DFT results

| compound | space group | experiment | functional | remark | E_form [eV atom⁻¹] |
|---|---|---|---|---|---|
| Rh2CoAs | I4/mmm | - | DFT (PBEsol) | - | -0.13 |
| Ti3Al (trititanium aluminide) | P6_3/mmc | formation enthalpy -100 kJ/mol | DFT-LDA | doubtful: it includes the strain energy of another functional's geometry | -0.29 |
| In5AlP5As | P3m1 | - | vdW-DF-C09 | doubtful: it includes the strain energy of another functional's geometry | -0.22 |
| CaRh2O6 | P-31m | - | SevenNet-0 (machine-learned potential) | - | -1.18 |
| IrGe | Pnma | formation enthalpy -66.21 kJ/mol (direct synthesis calorimetry) | optB88-vdW | - | -0.28 |
| W2Rh4CuNi | P4/nmm | - | r2SCAN meta-GGA | - | -0.17 |
| HfTaCSi | R3m | - | SevenNet-l3i5 (machine-learned potential) | - | -0.70 |
| Ta4C5 | I4/m | - | r2SCAN meta-GGA | - | -0.27 |
| ordered SrZnSi0.5Ge0.5 | P-6m2 | - | PET-OMat-S (machine-learned potential) | - | -0.48 |
| TiCr5Ga2 | P-4m2 | - | LAK | doubtful: it includes the strain energy of another functional's geometry | 0.32 |
| Pt3Ni3Ge4 | Cm | - | BLYP | doubtful: it includes the strain energy of another functional's geometry | -0.15 |
| Ti2Br5F | Amm2 | - | r²SCAN+D3(BJ) | - | -1.91 |
| CsAlTe2 | C2/c | - | HSE06 hybrid DFT | - | -0.99 |
| SrLa2TaO6 | R-3 | - | DFT (PBEsol) | - | -3.13 |
| ordered ScTlTe1.75Se0.25 | R3m | - | PET-OMAD-S (machine-learned potential) | - | -0.94 |
| In2LaPt | Cmcm | - | r2SCAN meta-GGA | - | -0.90 |
| ordered Mg0.75Cd0.25IrRhAl | P-43m | - | DFT (PBEsol) | - | -0.64 |
| C5H10N2Se2 | C2/c | - | DFT (PBEsol) | doubtful: it includes the strain energy of another functional's geometry | -0.05 |
| Cd3SbI3 | Pm-3m | - | DFT-LDA | - | -0.47 |
| AuCuAs2O2Se2 | P-4m2 | - | DFT (PBEsol) | - | -0.32 |
| CoPdSn2 | P-3m1 | - | r2SCAN meta-GGA | - | -0.18 |
| RhFe7 | Fm-3m | - | MACE-MPA-0 (machine-learned potential) | - | 0.10 |
| Ta2Ti2Cu3 | P3m1 | - | mBEEF | doubtful: it includes the strain energy of another functional's geometry | -0.02 |
| NbNiCo2 | P4/mmm | - | DFT (PBEsol) | - | -0.25 |
| MgHfN2 | P3m1 | - | RPA@r²SCAN | - | -1.49 |
| LaCoSnN | P4/nmm | - | N12 | doubtful | -0.57 |
| V4C3 | R-3m | - | vdW-DF-cx | - | -0.57 |
| LaCu2As2 | P-3m1 | - | HSE06 hybrid DFT | doubtful: it includes the strain energy of another functional's geometry | -0.72 |
| KCu3S2 | R-3m | - | DFT (PBEsol) | - | -0.33 |
| HfCuIr2Co2Al2 | P-4m2 | - | MACE-MPA-0 (machine-learned potential) | - | -0.54 |
| C2H4As4 | Cc | - | PET-MAD-S 1.6+D3(BJ) (machine-learned potential) | - | 0.10 |
| stumpflite (PtSb) | - | formation enthalpy -105 kJ/mol, or -0.545 eV/atom (298.15 K, direct synthesis calorimetry) | DFT (PBEsol) | - | -0.41 |